DFT results

ordered Zn0.5Hg0.5S0.5Se0.5 [R3m, no. 160], fixed CdHgSSe cell | DFT (PBEsol) (remark: without LO-TO splitting) | ω_max(Γ): 244 cm^-1
SbAgSn2Bi2 [P-6m2, no. 187] | PET-OMat-S (machine-learned potential) (remark: without LO-TO splitting) | ω_max(Γ): 107 cm^-1
CSi3O8 [Cmmm, no. 65] | SevenNet-0+D3(BJ) (machine-learned potential) (remark: without LO-TO splitting) | ω_max(Γ): 1041 cm^-1
Y2GaN3 [I4/mmm, no. 139] | r2SCAN meta-GGA (remark: without LO-TO splitting) | ω_max(Γ): 733 cm^-1
Ca3Cd [Fm-3m] | PET-OMat-S (machine-learned potential) (remark: without LO-TO splitting) | ω_max(Γ): 174 cm^-1
InCu2GaO4 [P-3m1] | DFT (PBEsol) (remark: without LO-TO splitting) | ω_max(Γ): 724 cm^-1
NaAuTe [P4/nmm, no. 129] | PET-OMAD-S (machine-learned potential) (remark: without LO-TO splitting) | ω_max(Γ): 155 cm^-1
CdCuO2 [P3m1, no. 156] | PET-OMat-S (machine-learned potential) (remark: without LO-TO splitting) | ω_max(Γ): 548 cm^-1
3R-MoSSe [R3m, no. 160], (0001)-plane biaxial strain: -3% | r2SCAN+D3(BJ) (remark: without LO-TO splitting) | ω_max(Γ): 456 cm^-1; vs expt.: MoSSe (Janus 2H-type monolayer, P3m1): highest zone-centre phonon = 444 cm⁻¹ (monolayer, 10 K, Raman)
Sc5InN6 [P4/mmm, no. 123] | r2SCAN meta-GGA (remark: without LO-TO splitting) | ω_max(Γ): 657 cm^-1
ordered Sc0.5In0.5N [P4/mmm, no. 123] | PET-OMAD-S (machine-learned potential) (remark: without LO-TO splitting) | ω_max(Γ): 521 cm^-1
ordered Hf0.5Ti0.5N [P4/mmm, no. 123], fixed HfZrN2 cell | DFT (PBE) (remark: without LO-TO splitting) | ω_max(Γ): 438 cm^-1
orthorhombic FeSe2, under biaxial strain of +2% in the (010) plane, other dimensions fixed | WC (remark: without LO-TO splitting) | ω_max(Γ): 302 cm^-1
4H-SiC [P6_3mc, no. 186], P63mc starting geometry (form 1) | DFT (PBEsol) (remark: without LO-TO splitting) | ω_max(Γ): 910 cm^-1; vs expt.: SiC (3C (zinc blende), F-43m): highest zone-centre phonon = 797.5 cm⁻¹ (292 K, FTIR reflectance)
Pb2HfSnO6 [P4/mmm, no. 123] | DFT (PBE) (remark: without LO-TO splitting) | ω_max(Γ): 713 cm^-1
LaOBiS2 [P4/nmm], +1.5% uniaxial strain along [110] | r2SCAN+rVV10 (remark: without LO-TO splitting) | ω_max(Γ): 500 cm^-1